ScZnAlO4 (scandium zinc aluminum oxide) (R3m), (11-20)-oriented surface, d_slab = 6.4 Å by SevenNet-0 (machine-learned potential) => surface formation energy 1.0 J/m²
GeBi2Te4 (R-3m), ultrathin sheet, 1 layer thick by r2SCAN+rVV10 => E_vac − E_CBM 4.1 eV
inverse spinel Zn2SnO4 (Imma) by HSE06@PBE => theoretical maximum gap around the Fermi energy 2.592 eV, theoretical E_LUMO − E_HOMO 2.592 eV
Al2B3N5 (R3m), Si substituting for Al (site 2 of 2), 1 in 8 by r²SCAN => unit-cell edge length a 2.770 Å, lattice parameter c 34.27 Å, mean dopant-site bond length (CN = 4) 1.716 Å, atomic volume change ΔΩ/Ω0 -1.232 %
CrO3 (chromium oxide) (Ama2), phosphorus dopant on an oxygen site (site 3 of 3), 16.7% P doping, -1.2% biaxial strain in the (001) plane by LDA => net spin magnetization integrated over the cell 5 μ_B, largest local magnetic moment (spin contribution) 2.463 μ_B
Y2ScInN4 (yttrium scandium indium nitride) (I-4m2), silicon dopant on a nitrogen site (next to 1 In, 2 Sc and 3 Y), 1 out of 16 by GGA-PBE => substitution energy E_sub 5.1 eV
Fe3O4 (iron oxide) (I41/amd), cobalt dopant on an iron site (4-fold site), 1 out of 12 by r²SCAN => substitution energy E_sub 0.6 eV
Sn, (001) film, about 9 Å thick, with As for the outermost Sn by r²SCAN => theoretical Eg 0.0 eV
HgZnSTe (11-20) (P3m1), d_slab = 8.6 Å by GGA-PBE => E_vac − E_VBM 5.6 eV
Na3CoF6 (sodium cobalt fluoride) (Fm-3m) by GGA-PBEsol => heat of formation -2.3 eV per atom
LiInTe2 (P3m1), (11-20) surface, 4.5 Å film by PBE+D3(BJ) => E_vac − E_CBM 3.6 eV
TaVC2 (tantalum vanadium carbide) (R-3m), lead dopant on a tantalum site, 1 out of 7 by optB86b-vdW (remark: doubtful: it includes the strain energy of another functional's geometry) => substitution energy E_sub 8.4 eV
Bi3Sb3SeTe8 (P1), neutral Sb-on-Bi antisite (site 2 of 3), 30-atom cell, from the pure elements by PBE+D3 (remark: doubtful: it includes the strain energy of another functional's geometry) => formation energy E_f 0.2 eV
W2MoCrN4 (tungsten molybdenum chromium nitride) (P-3m1), neutral vacant tungsten site, supercell size: 32 atoms by LDA (remark: doubtful: the cells may be in different spin or electronic states, so their differences needn't come from the stated change) => net spin magnetization integrated over the cell 0.147 μ_B
2H-BaMnO3 (P63/mmc) by GGA-PBEsol (remark: not the ground state) => volume 13 Å³ per atom [lab value: volume = 13.54 Å³/atom (diffraction)]
CsRbNa2Be2F8 (P3) by PET-MAD-S 1.6 (machine-learned potential) => B0 30 GPa
Ga2ScAlO6 (gallium scandium aluminum oxide) (Cm) by SevenNet-l3i5 (machine-learned potential) => B0 153 GPa
α-Ti (P63/mmc) by SCAN => D(E) averaged from about 0.2 eV below to about 0.2 eV above EF 0.930 states/eV per atom, average band velocity magnitude at EF 3.109 10⁵ m/s
elpasolite InNaCs2Cl6 (110), d_slab = 14.8 Å by PBEsol+D3 => E_vac − E_CBM 4.0 eV
Pd2As (palladium arsenide) (P31m), neutral vacant palladium site (11-fold site), As-rich case, periodic cell with 27 atoms by revTPSS (remark: doubtful: it includes the strain energy of another functional's geometry) => formation energy E_f 0.4 eV
cubic KBH4 (110) (F-43m), d_slab = 9.5 Å by HSE06+D3(BJ) => theoretical min. direct gap 6.430 eV
ordered MoSe0.5Te1.5 (P3m1) by rSCAN => theoretical maximum gap around the Fermi energy 0.689 eV, theoretical E_LUMO − E_HOMO 0.689 eV
ordered Al0.5In0.5N (P3m1) by MACE-MPA-0 (machine-learned potential) => volume 13 Å³ per atom
YCl (yttrium chloride) (R-3m), ultrathin sheet, 1 layer thick by LDA (VWN) => D(E) averaged from about 0.2 eV below to about 0.2 eV above EF 1.549 states/eV per atom